According to WC, TaMnSr₂O₆ (Fm3̄m, no. 225) has a net spin moment of 0.4 μB/atom. At the HSE06 level, AlCdPdHf (F4̄3m, no. 216) shows a C44 of 46.93 GPa and a Poisson's ratio (Hill) of 0.417. According to WC, InBiS2 (R-3m) (+2.4% biaxial strain in the (0001) plane) has a computed band gap E_g of 0.0 eV. At the r2SCAN+D3(BJ) level, HfZrI4Cl2 (C2) (-2% biaxial strain in the (001) plane) (remark: doubtful) shows a DOS within ~0.2 eV of E_F of 0.336 states/eV per atom. According to r2SCAN, Co₂IrW (Cmcm, no. 63) has a computed band gap E_g of 0.0 eV. According to HISS, CrInFCl₂ (P4/mmm, no. 123) (uud spin arrangement) has a maximum spin magnetic moment on a single atom of 3.119 Bohr magnetons and a total energy with respect to the solution started from parallel spins of -8.359 meV per Cr atom. According to PET-OMat-S (machine-learned potential), PtCo5Al6 (Cmmm) (at 2 GPa) has an average volume per atom of 12 Å³ per atom. At the r2SCAN level, BiCaBaBr (R3̄m, no. 166) (lattice parameters set to BaCaSbBr values) shows a Debye temperature Θ_D from the average sound velocity of 164.3 K. At the r2SCAN0 level, Au2AlGaSe4 (I-4) shows an energy at which optical absorption first reaches 10 per micrometre of 2.855 eV, a spectral reflectance at 589 nm of 26.16 %, a RI at 589 nm of 3.045, an Im(ñ) at 589 nm of 0.363, a RI at 193 nm of 2.300 and an Im(ñ) at 193 nm of 1.551. At the r2SCAN+D3(BJ) level, NOFCl₂ (P2₁/c, no. 14) shows a mean bond length between the N site and its 2 nearest neighbours of 1.370 Å. At the PET-OMat-S (machine-learned potential) level, Al₃CuCoPdHf₃ (P6̄, no. 174) shows an E_form of -0.6 eV/atom. According to PBEsol, TaTiMoPd (P4mm) has a DOS within ~0.2 eV of E_F of 0.778 states/eV per atom and an average electron speed at the Fermi level of 3.506 10⁵ m/s. According to r2SCAN, ordered RuGe₀.₅Si₀.₅ (P2₁, no. 4) has a mean bond length between the Ru site and its 13 nearest neighbours of 2.738 Å. According to r2SCAN, Cu2CdSnTe4 (I-42m) (+2% uniaxial strain along [110]) has a strain energy per atom of 2.075 meV per atom and a tension-positive uniaxial stress of 1.119 GPa. According to PBEsol, corundum-type Ta₂Mg₄O₉ (P3̄c1, no. 165) (+3% biaxial strain parallel to (112̄0), zero out-of-plane strain) has a strain energy per atom of 19.63 meV per atom and a mean in-plane stress (negative in compression) of 9.504 GPa. According to HSE06, Cu₄CoNb (F4̄3m, no. 216) has an E_form of 0.3 eV/atom. At the SCAN level, ZnNiMn₂C (P4/mmm, no. 123) (remark: doubtful) shows an E_form of -0.1 eV/atom. At the PBEsol level, Pt2GeSn (Pmmn) shows a DOS within ~0.4 eV of E_F of 0.395 states/eV per atom. In the lab, CoMn2Ge (F-43m) shows a saturation moment per atom of 0.7475 μB (polycrystal, 5 K, SQUID). At the HSE03 level, CoMn₂Ge (P4/mmm, no. 123) (remark: doubtful: it relaxed to a cell whose proportions differ from the given one's by over 8%) shows a net spin moment of 2.5 μB/atom. At the r2SCAN level, Hf4Si2CO (P-3m1) shows a ρ of 11.04 g/cm3, an average nearest-neighbour interatomic distance of 2.399 Å, an a-axis length of 3.182 Å, a length of lattice vector c of 13.69 Å and a mean bond length between the O site and its 6 nearest neighbours of 2.318 Å. When SrO (Fm-3m) is measured, the refractive index is 1.802 (long-wavelength limit, n infinity). According to PBEsol, SrO (P6₃/mmc, no. 194) has an energy at which optical absorption first reaches 10 per micrometre of 3.690 eV, a spectral reflectance at 589 nm of 13.03 %, a RI at 589 nm of 2.130, an Im(ñ) at 589 nm of 0.000, a RI at 193 nm of 1.954 and an Im(ñ) at 193 nm of 0.544. According to PBEsol, MoScN₂ (Pmm2, no. 25) (lattice parameters set to VMoN₂ values) has a DOS within ~0.2 eV of E_F of 0.603 states/eV per atom and an average electron speed at the Fermi level of 2.545 10⁵ m/s. At the evGW0@PBEsol level, ordered GaSe₀.₆₂₅S₀.₃₇₅ (P3m1, no. 156) (pressure: 2 GPa) shows a computed min. direct gap of 2.147 eV. At the PBEsol level, Pt₆NiCo (I4/mmm, no. 139) shows a DOS within ~0.2 eV of E_F of 1.448 states/eV per atom, a spin polarization near the Fermi level of -36.98 % and a maximum spin magnetic moment on a single atom of 1.980 Bohr magnetons. At the PBEsol level, TiCo4Al3 (I4/mmm) shows a DOS within ~0.2 eV of E_F of 0.634 states/eV per atom, a spin polarization near the Fermi level of 45.46 % and a maximum spin magnetic moment on a single atom of 0.277 Bohr magnetons. At the LDA level, GaCuSeTe (R3m, no. 160) shows an average volume per atom of 24 Å³ per atom. According to PBEsol, ZnRhSr₂N (P4/mmm, no. 123) has an E_form of -0.5 eV/atom. According to r2SCAN, SnTe3 (P4/nmm) (started as P4/nmm) has a DOS within ~0.2 eV of E_F of 0.425 states/eV per atom. According to PBEsol, CuLa₃GeS₇ (P6₃, no. 173) (lattice parameters set to La₃CuPbS₇ values) has an electron effective mass of 0.78 m0. According to optB86b-vdW, Ag₃Ir₂Sc₃ (P6̄2m, no. 189) has an average volume per atom of 18 Å³ per atom. According to PBEsol, Ga₃Co₂Mn (P4/mmm, no. 123) has a softest optical mode frequency at q = 0 (negative if unstable) of 115.9 cm^-1. At the BLYP level, Zr₃PbSrO₈ (Cm, no. 8) (remark: doubtful: it includes the strain energy of another functional's geometry) shows an E_form of -3.1 eV/atom.